Computed values

DFT-HSE06 run on rhombohedral GeSb2Se2Te2 in R3m, ultrathin sheet, 1-layer (remark: doubtful) finished: IP = 5.91 eV
DFT-HSE06 run on wurtzite ZnO in P6_3mc finished: computed lowest direct band-gap energy E_dir = 2.409 eV [lab value: band gap = 3.35 eV (wurtzite, 300 K, direct)]
PET-OMat-S (machine-learned potential) run on double perovskite Cs2AgSbCl6 finished: atomic volume = 31.9 Å³ per atom [lab value: volume = 30.32 Å³/atom (213 K, diffraction)]
PET-OMat-S (machine-learned potential) run on SnGeSb4Te8 in P1, neutral Te vacancy (site 3 of 8), 28-atom cell, from the pure elements (remark: doubtful) finished: formation energy = 1.24 eV
DFT-PBEsol run on rhombohedral InScNP in R3m, (11-20) surface plane, 7.5 Å slab finished: γ_surf = 0.65 J/m²
PBE+D3(BJ) run on trigonal ZrSSe in P3m1, ultrathin sheet, thickness of 4 layers (remark: doubtful) finished: IP = 5.76 eV
rev-vdW-DF2 run on rhombohedral NiSb2Te4 in R-3m, ultrathin sheet, 1-layer finished: E_form = -0.01 eV per atom
r2SCAN+D3(BJ) run on orthorhombic Sn2GeSiO8 in Imm2, point defect Bi_Sn (site 2 of 2), 16.7% Bi-doped (remark: doubtful) finished: computed largest energy gap near the Fermi level = 0.800 eV
optB88-vdW run on BaCu2As2 in I4/mmm, (101) surface, 3.9 Å film (remark: doubtful: it includes the strain energy of another functional's geometry) finished: γ_surf = 0.76 J/m²
SCAN run on zinc-blende AlAs in F-43m, neutral As interstitial, 54-atom cell finished: computed largest energy gap near the Fermi level = 0.833 eV, computed HOMO-LUMO gap = 0.000 eV [lab value: undoped AlAs (cubic, F-43m): band gap = 2.16 eV (indirect)]
DFT-PBEsol run on rhombohedral BeCd5 in R32 finished: atomic volume = 18.9 Å³ per atom
RPBE run on monoclinic W3Ge2Si4 in C2/m, (100) surface plane, 6.0 Å slab finished: density of states N(E) averaged over approximately E_F ± 0.2 eV = 0.393 states/eV per atom
PET-MAD-S 1.6 (machine-learned potential) run on tetragonal ordered Ba0.5Sr0.5F2 in P4/nmm, (100) surface plane, 8.4 Å slab finished: γ_surf = 0.56 J/m²
r2SCAN+rVV10 run on tetragonal BaFeCoAs2 in I-4m2 (remark: doubtful: the average over energy may be far from the value at the Fermi level itself, and can even change the other way) finished: density of states N(E) averaged over approximately E_F ± 0.4 eV = 0.582 states/eV per atom
PBE0 run on ReSTe in I-4m2, neutral Te vacancy, 24-atom cell (remark: doubtful: the run may have ended in a false, metastable or unconverged electronic or spin state) finished: computed HOMO-LUMO gap = 0.000 eV, total spin moment per cell = 0.500 Bohr magnetons, maximum atom-resolved spin moment = 0.399 Bohr magnetons
GFN1-xTB (tight binding) run on monoclinic Si5C3Ge2 in C2, point defect Al_Si (site 3 of 3), 20% Al-doped finished: computed largest energy gap near the Fermi level = 0.433 eV, computed HOMO-LUMO gap = 0.000 eV
DFT (LDA) run on ZrTiSi2 in Pmn21, (010) surface, 6.7 Å film (remark: doubtful: it includes the strain energy of another functional's geometry) finished: γ_surf = 2.75 J/m²
DFT-PBE run on Zr2AlN in P63/mmc finished: length of lattice vector a = 3.253 angstrom, lattice parameter c = 14.41 angstrom
WC run on cubic Cu3Ni in Pm-3m, (111) surface plane, 4.1 Å slab (remark: doubtful: it includes the strain energy of another functional's geometry) finished: γ_surf = 1.78 J/m²
HSE06@PBE run on InSb, slab model of the (110) surface, thickness: approx. 9 Å finished: computed band gap = 1.21 eV
PET-OMat-S (machine-learned potential) run on Co2NiSi6 in Immm, (100) surface, 5.6 Å film finished: γ_surf = 1.58 J/m²
PET-OMat-S (machine-learned potential) run on rock salt YSb in Fm-3m finished: atomic volume = 29.9 Å³ per atom [lab value: volume = 29.28 Å³/atom (diffraction)]
DFT-PBE run on monoclinic ordered Ge0.5Si1.5C3 in Cm finished: length of lattice vector a = 16.59 angstrom, lattice parameter c = 4.520 angstrom, conventional-cell β = 102.7 deg
r2SCAN+D4 run on rhombohedral SbBr3 in R-3, ultrathin sheet, thickness of 2 layers finished: conduction band minimum below the vacuum level = 3.86 eV
PET-OMat-S (machine-learned potential) run on rhombohedral ScVC2 in R-3m, (10-10) surface plane, 4.4 Å slab finished: γ_surf = 2.66 J/m²
DFT-PBE run on rhombohedral Mg4MnO5 in R-3m, neutral point defect V_O (site 3 of 3), 40-atom host supercell, chemical potentials taken from the elemental phases finished: formation energy = 6.62 eV
DFT-PBE run on trigonal InGa5P6 in P3m1, neutral point defect P_Ga (site 4 of 5), 36-atom host supercell, chemical potentials taken from the elemental phases finished: formation energy = 2.54 eV
DFT (LDA) run on orthorhombic ZrGeTe4 in Cmc2_1, (110) surface plane, 7.7 Å slab (remark: doubtful: it includes the strain energy of another functional's geometry) finished: γ_surf = 0.70 J/m²
DFT (LDA) run on rutile HfO2, (001) surface plane, 9.6 Å slab finished: computed lowest direct band-gap energy E_dir = 3.866 eV [lab value: bulk HfO2 (monoclinic, P21/c): smallest direct gap = 5.61 eV (powder, 300 K, diffuse reflectance)]
DFT-r2SCAN run on trigonal Ba2TiNbS6 in P-3m1 finished: atomic volume = 23.5 Å³ per atom
DFT-r2SCAN run on hexagonal ordered WGe0.5Si0.5 in P-6m2 finished: density of states N(E) averaged over approximately E_F ± 0.2 eV = 0.302 states/eV per atom, mean magnitude of the group velocity on the Fermi surface = 4.799 10⁵ m/s
DFT (LDA) run on H-LaBO3, (010) surface plane, 5.1 Å slab finished: conduction band minimum below the vacuum level = 3.17 eV